Compound & Symmetry & System & Theory & Remark & Highest zone-center phonon frequency [cm-1] & observed \\
\hline
ordered Al$_{0.5}$In$_{0.5}$SiS$_{3}$ & Cm & +2.4% uniaxial strain along [100], other dimensions held & rVV10 & without LO-TO splitting & 550 & - \\
Mg$_{4}$RhPd$_{2}$Au & R$\bar{3}$m & +1% uniaxial strain along [0001] & r²SCAN & without LO-TO splitting & 297 & - \\
β-MoSi$_{2}$ & P6$_{2}$22 & -2.4% biaxial strain in the (10-10) plane & BEEF-vdW & without LO-TO splitting & 445 & unstrained MoSi2 (I4/mmm): highest zone-centre phonon 440 cm⁻¹ (Raman scattering) \\
ordered Cd$_{0.75}$Zn$_{0.25}$S$_{0.5}$Te$_{0.5}$ & P3m1 & at 4.5 GPa & HSE & without LO-TO splitting & 333 & - \\
Nb$_{5}$Cr & Cmmm & - & r²SCAN & without LO-TO splitting & 245 & - \\
B-type Y$_{2}$O$_{3}$ & - & +0.75% uniaxial strain along [100] & SevenNet-0+D3(BJ) (machine-learned potential) & without LO-TO splitting & 593 & unstrained Y2O3 (Ia-3): highest zone-centre phonon 592 cm⁻¹ (powder, Raman) \\
RbPbTlBr$_{6}$ & P312 & - & r²SCAN & without LO-TO splitting & 145 & - \\
MoWO$_{5}$ & I4mm & - & HSE & without LO-TO splitting & 942 & - \\
MgYSn$_{2}$ & P4/mmm & - & PET-OMat-S (machine-learned potential) & without LO-TO splitting & 202 & - \\
HfPt$_{5}$ & Cmmm & - & SevenNet-0 (machine-learned potential) & without LO-TO splitting & 122 & - \\
PdSiTe & F-43m & - & SevenNet-l3i5 (machine-learned potential) & without LO-TO splitting & 99 & - \\
LiAlO$_{2}$ & I$\bar{4}$2d & - & r²SCAN & without LO-TO splitting & 773 & - \\
TaNbV$_{3}$ & Cm & at 9 GPa & SevenNet-0 (machine-learned potential) & without LO-TO splitting & 238 & - \\
ordered Ba$_{0.2}$Ca$_{0.8}$Te & C2/m & -1.5% biaxial strain in the (001) plane & GGA-PBEsol & without LO-TO splitting & 202 & - \\
SnZn$_{4}$Se$_{5}$ & Imm2 & +0.5% biaxial strain in the (001) plane & GGA-PBEsol & without LO-TO splitting & 224 & - \\
AgCuAsO4 & I-4 & +3% shear strain between [100] and [001] & HSE & without LO-TO splitting & 836 & - \\
ZrIrZnIn & F-43m & +2% uniaxial strain along [110], other dimensions held & HSE & without LO-TO splitting & 196 & - \\
SrZnSi & P63/mmc & - & HSE & without LO-TO splitting & 293 & - \\
VIr$_{5}$ & P4/mmm & - & GGA-PBEsol & without LO-TO splitting & 281 & - \\
SnPt2S4Se2 & P3m1 & +3% uniaxial strain along [1-100], other dimensions held & r2SCAN+D3(BJ) & without LO-TO splitting & 335 & - \\
TiSnO$_{4}$ & I4$_{1}$/amd & - & PET-MAD-S 1.6 (machine-learned potential) & without LO-TO splitting & 899 & - \\
ZnAlSbTe & R3m & - & PET-OMAD-S+D3(BJ) (machine-learned potential) & without LO-TO splitting & 333 & - \\
Ag$_{2}$ScInS$_{4}$ & I$\bar{4}$ & +3.6% shear strain between [001] and [100] & GGA-PBEsol & without LO-TO splitting & 349 & - \\
HfPdCuSn & F$\bar{4}$3m & - & GGA-PBEsol & without LO-TO splitting & 150 & - \\
TiMo2TaSi4 & Pmm2 & -1.5% uniaxial strain along [010] & r²SCAN & without LO-TO splitting & 431 & - \\
fluorite-type PtAl$_{2}$ & - & - & HSE12s & without LO-TO splitting & 297 & - \\
ordered Cs$_{0.5}$K$_{0.5}$InO & Cm & +1.2% shear strain between [001] and [010] & GGA-PBEsol & without LO-TO splitting & 378 & - \\
chalcopyrite CuGaSe$_{2}$ & I$\bar{4}$2d & +0.5% biaxial strain in the (100) plane & r²SCAN & without LO-TO splitting & 244 & unstrained CuGaSe2 (I-42d): highest zone-centre phonon 257 cm⁻¹ (polarised infrared reflectivity) \\
MgAl$_{2}$SiO$_{6}$ & R$\bar{3}$ & - & r2SCAN+D3(BJ) & without LO-TO splitting & 822 & - \\
ordered In$_{0.25}$Al$_{0.75}$As$_{0.25}$Sb$_{0.75}$ & P3m1 & on the lattice of InGa3AsSb3 & GGA-PBEsol & without LO-TO splitting & 348 & - \\
ordered Ga$_{0.75}$Al$_{0.25}$P$_{0.25}$As$_{0.75}$ & P3m1 & -1% biaxial strain in the (0001) plane & HSE & without LO-TO splitting & 390 & - \\
CdZnGeSe$_{4}$ & I$\bar{4}$ & -2.4% uniaxial strain along [100] & GGA-PBEsol & without LO-TO splitting & 278 & - \\